With HSE06@PBE, we obtain for a neutral S vacancy in In3GaSe3S in P3m1 (32-atom cell) a calculated widest gap near the Fermi level of 0.778 eV and a calculated gap between filled and empty levels of 0.778 eV.
Calculations on a sheet of Ga2TeSe in Cm (2 layers) with LDA (remark: doubtful) yield an electron affinity of 4.56 eV.
With HSE06@PBE, we obtain for a (10-10) film of gallium arsenide (GaAs) (about 10 Å thick, with N for the outermost As) a calculated band gap of 0.61 eV.
Calculations on the (001) facet of monoclinic copper(II) fluoride (4.7 Å film) with PET-MAD-S 1.6 (machine-learned potential) yield a surface energy of 0.89 J/m2.
With PBE, we obtain for a (0001) film of intermetallic Nb$_{2}$Mn (about 11 Å thick ({111} on the underlying cubic axes), with Ti for the outermost Nb) a magnetic moment of 0.07 μB/atom.
With PBE, we obtain for the (100) facet of ordered Zr$_{0.5}$Ti$_{0.5}$O$_{2}$ in Pmma (5.8 Å film) an ionization potential of 6.38 eV.
Calculations on $\mathrm{V_{Ge}}^{×}$ in rutile germanium dioxide in P4$_{2}$/mnm (24-atom cell, O-rich) with PBEsol (remark: doubtful: it includes the strain energy of another functional's geometry) yield a formation energy of 5.89 eV.
Calculations on the (111) facet of L12 MnNi$_{3}$ (8.2 Å film) with PBE yield a mean distance to the nearest neighbour of 2.486 Å, a distance between the film's outermost nuclei of 6.308 Å and a shortest distance between two atoms of 2.479 Å.
With LDA, we obtain for $\mathrm{Cd_{Mg}}$ in intermetallic MgCuSn in F$\bar{4}$3m (1 in 8) a density of states within about 0.4 eV of the Fermi level of 0.317 states/eV per atom.
Calculations on the (11-20) surface of Tl2VCS in P-6m2 (3.5 Å film) with PBEsol yield a largest spin moment on one atom of 0.789 μB.
With PET-OMAD-S (machine-learned potential), we obtain for SnPb2Si in P3m1 a formation energy of 0.33 eV/atom.
Calculations on $\mathrm{V_{S}}^{×}$ (next to 3 Zr) in zirconium tin sulfide (ZrSnS$_{4}$) in P$\bar{3}$m1 (24-atom cell, from the pure elements) with SevenNet-l3i5+D3(BJ) (machine-learned potential) yield a formation energy of 3.27 eV.
Calculations on the (100) surface of HfZrTi2N2 in Cmmm (3.5 Å film) with r²SCAN (remark: doubtful: it includes the strain energy of another functional's geometry) yield a surface energy of 2.19 J/m2.
With MACE-MPA-0+D3(BJ) (machine-learned potential), we obtain for a neutral F vacancy in CaF2 in I4/mmm (under +1.5% of biaxial strain in the (001) plane, 24-atom cell, Ca-rich) a formation energy of 0.52 eV.
With PBEsol, we obtain for $\mathrm{V_{Cd}}^{×}$ in wurtzite cadmium selenide in P6$_{3}$mc (36-atom cell) (remark: doubtful) a net spin moment of the cell of 0.489 μB and a largest spin moment on one atom of 0.055 μB.
Calculations on the (001) facet of cobalt monoboride (CoB) in Pnma (7.8 Å film) with r²SCAN yield a density of states at the Fermi level of 0.534 states/eV per atom.
With PBE, we obtain for the (110) surface of ScInN2 in P4/mmm (9.1 Å film) (remark: doubtful: it includes the strain energy of another functional's geometry) a surface energy of 0.81 J/m2.
Calculations on cuprostibite (dicopper antimonide) with PBE yield a lattice constant a of 4.031 Å and a lattice constant c of 6.153 Å. Experiment gives Cu2Sb (P4/nmm) a = 3.99, c = 6.09 Å (Cu2Sb type).
With PET-OMat-S (machine-learned potential), we obtain for Cd substituting for In (site 2 of 5) in In5Al3P4As4 in P1 (1 in 10) a substitution energy of 0.59 eV.
Calculations on gamma-TiCu with PET-OMat-S (machine-learned potential) yield a volume of 14.3 Å³/atom. Experiment gives it a volume of 14.22 Å³/atom (diffraction).
Calculations on $\mathrm{S_{Sb}}$ (next to 4 Ga) in ordered In$_{0.5}$Ga$_{0.5}$P$_{0.25}$Sb$_{0.75}$ in R3m (8.33% S) with PBEsol yield a lattice constant a of 4.344 Å, a lattice constant c of 42.37 Å, a mean distance from the doped site to its 4 nearest neighbours of 2.537 Å and a change in volume per atom of -1.076 %.
Calculations on the (110) facet of chalcopyrite BeSnAs$_{2}$ (11.9 Å film) with r2SCAN+rVV10 yield an ionization potential of 5.16 eV.
Calculations on Ga$_{5}$Al$_{3}$N$_{3}$Sb$_{4}$As in P3m1 with PBE (remark: doubtful: it includes the strain energy of another functional's geometry) yield a formation energy of 0.02 eV/atom.
With LDA, we obtain for the (11$\bar{2}$0) facet of NaAlSSe in R3m (9.0 Å film) a surface energy of 0.63 J/m2.